DFT results

* Y2Sc2InN5 in R3m: DFT-PBEsol hole effective mass (harmonic mean over directions) 0.415 m_0, G_VRH 116.9 GPa, Hill Young's modulus E_H 290.1 GPa, single-crystal elastic constant C11 358.3 GPa, single-crystal elastic constant C12 107.8 GPa
* SrCuBr4 in I4/mcm: SevenNet-l3i5 (machine-learned potential) bulk elastic modulus 28 GPa
* MgZrNi2 in Fm-3m: DFT (LDA) E_form -0.36 eV/atom
* Ni5Ag in P4/mmm: optB88-vdW (remark: doubtful: it includes the strain energy of another functional's geometry) E_form 0.13 eV/atom
* SnSiO4 in I-4, (001) plane strained biaxially by +4.5%: DD-r2SCANH theoretical lowest direct band-gap energy E_dir 7.967 eV
* MoNi in P4/nmm, lattice fixed to that of TaNi: DFT-HSE06 average DOS within approximately ±0.2 eV of the Fermi level 1.008 states/eV per atom, average Fermi velocity 2.549 10⁵ m/s
* CsRbIn2O4 in I-4: DFT-PBEsol ε_s 11.2
* BaBeSbH in P3m1: AM05 ε_s 14.5
* BaCaZnTe3 in Cmcm: DFT-r2SCAN ε_s 13.5
* ZnTlAlSeTe3 in P1: optB88-vdW (remark: doubtful: the gap is so narrow that the bands may be crossed or inverted) theoretical energy band gap 0.13 eV
* In2BiSbSe4 in P2/m: DFT-PBEsol E_form -0.34 eV/atom
* In3GaTe10 in Cm: PET-MAD-S 1.6+D3(BJ) (machine-learned potential) (remark: doubtful) E_mix (ref. In2Te5 and Ga2Te5, both Cc) 1.937 meV per atom
* Ti3InN in Pm-3m, (001) plane strained biaxially by -2%: vdW-DF3-opt1 cell volume per atom 14.3 Å3/atom
* Si7C5 in P31m: DFT-PBEsol E_form -0.03 eV/atom
* HfV3P2 in I4mm, -1.5% biaxial strain in the (110) plane: DFT-HSE06 theoretical energy band gap 0.00 eV
* SrMgBiH in P4/nmm: DFT (LDA) min. optical phonon freq. at Γ (imag. as negative) 64.91 cm^-1
* Tl2PdHgCl6 in C2/m, strained +3% in shear between [001] and [010]: DFT-PBEsol theoretical lowest direct band-gap energy E_dir 1.503 eV
* Ga4Se3S5 in P1, -1.2% biaxial strain in the (001) plane: DFT-r2SCAN cell volume per atom 23.9 Å3/atom
* CdPbSeTe in P3m1, at p = 4.5 GPa: vdW-DF3-opt1 cell volume per atom 29.4 Å3/atom
* AgSbS in C2/m, at p = 1.5 GPa: HSEsol (remark: doubtful: this method may have relaxed the cell to another structure than the given one) theoretical lowest direct band-gap energy E_dir 0.789 eV
* ScGaSe2O6F2 in Pm: DFT-HSE06 theoretical lowest direct band-gap energy E_dir 5.248 eV
* Ga3Sb2As in P-1: DFT-HSE06 cell volume per atom 27.1 Å3/atom
* Si6SnC2Ge3 in Fmm2: DFT-r2SCAN hole effective mass (harmonic mean over directions) 0.336 m_0, highest phonon frequency at q = 0 for the cell used in the calculation 695.4 cm^-1, E_mix (ref. Si2CGe and Si2SnGe, both Fmm2) 4.152 meV per atom
* In4AlAs5 in Imm2: revPBE0 theoretical lowest direct band-gap energy E_dir 1.330 eV
* AcKSe2 in R-3m, lattice fixed to that of AcTlSe2: HSE06+BSE binding energy of the first direct exciton 0.480 eV, lowest bright exciton energy 3.083 eV, n at 589 nm including e–h interaction 2.505
* Hf2Ge in I4/mcm, -1% uniaxial deformation along [110]: DFT-r2SCAN a 6.584 Å, lattice constant c 5.286 Å, density ρ 12.45 g cm⁻³, average nearest-neighbor distance 2.760 Å, minimum distance from Hf to its nearest neighbors 2.810 Å, longest Hf bond length in the first coordination shell 3.545 Å; vs experiment: unstrained Hf2Ge (I4/mcm): a = 6.595 Å (polycrystal, powder X-ray diffraction)
* ZrGeO4 in Cmmm, +3% biaxial strain parallel to (001), zero out-of-plane strain: GAM strain-induced change in total energy 20.80 meV per atom, mean in-plane stress (negative in compression) 9.478 GPa
* HfTiGe4 in Amm2: DFT-HSE06 bulk elastic modulus 121 GPa
* KLi2Sb in Amm2: DFT-HSE06 electron band mass 0.24 m_0
* CoPt3O6 in Cmmm: PBEsol+DMFT (remark: not the ground state) largest local d moment surviving at long times in the paramagnet 2.912 μB, largest instantaneous d-shell magnetic moment 2.930 μB
* Ta7Al in Cmmm, lattice fixed to that of V7Al: BLYP theoretical energy band gap 0.00 eV
* CaHfO3 in Imma: GLLB-SC theoretical lowest direct band-gap energy E_dir 7.321 eV